formula, symmetry, system, functional, remark, result, measured
NiCoSrBaO5, "Pmmm, No. 47", at 8 GPa, PBE+U, "doubtful: the run may have ended in a false, metastable or unconverged electronic or spin state", magnetic moment 0.5 μB/atom, -
Al4In4N5P3, "Pm, No. 6", -, PET-OMat-S (machine-learned potential), without LO-TO splitting, highest zone-center phonon 695 cm-1, -
Li2SnN2, P-3m1, +1% uniaxial strain along [0001], TPSS, -, volume 10 Å³/atom, -
NbHf2TiO8, "Pmmm, No. 47", -, LDA, -, formation energy -3.5 eV/atom, -
ZnMg2O3, "P-3m1, No. 164", "+1% biaxial strain in the (11-20) plane, other dimensions held", PBEsol, -, lowest optical phonon at the zone centre (negative if imaginary) 130.0 cm⁻¹; mean electronic relative permittivity 3.759, -
Ti2CN, "P4/mmm, No. 123", +1% biaxial strain in the (100) plane, GFN1-xTB (tight binding), -, "energy relative to the unstrained cell 3.003 meV/atom; mean in-plane stress, positive in tension 4.365 GPa", -
γ-TiCu, P4/nmm, -3% uniaxial strain along [001], PBEsol, -, density of states within about 0.2 eV of the Fermi level 0.595 states/eV per atom; mean Fermi velocity 3.624 10⁵ m/s, -
Au3La, Fm-3m, on the lattice of Mg3La, PBE, -, mean distance to the nearest neighbour 3.249 Å; mean distance from the Au site to its 8 nearest neighbours 3.249 Å, -
SnAu2Ag, "F-43m, No. 216", -, MACE-MPA-0 (machine-learned potential), -, formation energy 0.0 eV/atom, -
ferroelectric LiTaO3, R3c, +2.4% biaxial strain in the (11-20) plane, vdW-DF-cx, -, calculated band gap 3.5 eV, unstrained LiTaO3 (R3c): band gap = 4.5 eV (UV absorption edge)
GaIn4AlTe3Se3, -, "two-dimensional (2D) nanosheet, +0.75% biaxial strain in its plane", rSCAN, doubtful, electron affinity 4.0 eV, -
Pb3C2Ge, "P3m1, No. 156", -, PET-OMat-S (machine-learned potential), -, shear modulus (Hill average) 18.73 GPa; Young's modulus (Hill average) 50.27 GPa; elastic constant C11 78.10 GPa; elastic constant C12 31.19 GPa; elastic constant C13 46.29 GPa; elastic constant C33 77.24 GPa, -
VTaO4, P-4m2, -, PBEsol, -, magnetic moment 0.3 μB/atom, -
ordered HgTe0.25Se0.75, "P-43m, No. 215", +2% biaxial strain in the (001) plane, PBE, -, volume 33 Å³/atom, -
ordered Sn0.5Si0.5O2, "Pmn2_1, No. 31", "+1% biaxial strain in the (001) plane, other dimensions held", PBE+D3, -, electron effective mass 0.26 m_e, -
ordered Sn0.5Ge0.5O2, "Cmmm, No. 65", -, PBE, -, volume 11 Å³/atom, -
BaBiO3, Pm-3m, started as Pm-3m, PBEsol, -, density of states within about 0.2 eV of the Fermi level 0.162 states/eV per atom; energy relative to the Fm-3m structure 0.54 meV/atom, -
marcasite-type OsSb2, -, "+2% uniaxial strain along [100], other dimensions held", PET-OMat-S (machine-learned potential), -, lowest optical phonon at the zone centre (negative if imaginary) 86.17 cm⁻¹, -
Pb2SnTiO6, Fm-3m, -, PBEsol+U, -, calculated smallest direct gap 2.584 eV, -
Hg4PbS5, "Imm2, No. 44", +2% biaxial strain in the (100) plane, PBE+D3, -, electron effective mass 0.56 m_e, -
cubic MnCaO3, -, -, CHGNet 0.3.0 (machine-learned potential), not the ground state, energy relative to the P63/mmc structure -10.73 meV/atom, -
Fe4NiBi2, I4/mcm, -, PBE, -, "calculated gap between filled and empty bands at the mesh's k-points, which can be wider than the band gap (0 if under 0.1 eV) 0.00 eV", -
Ti5CN4, "R-3m, No. 166", +2% biaxial strain in the (0001) plane, PBEsol, -, "density of states within about 0.2 eV of the Fermi level 0.384 states/eV per atom; energy relative to the unstrained cell 13.24 meV/atom; mean in-plane stress, positive in tension 11.11 GPa", -
MnSbSe2I, "C2/m, No. 12", spins ferromagnetic, WC, -, calculated band gap 0.4 eV, -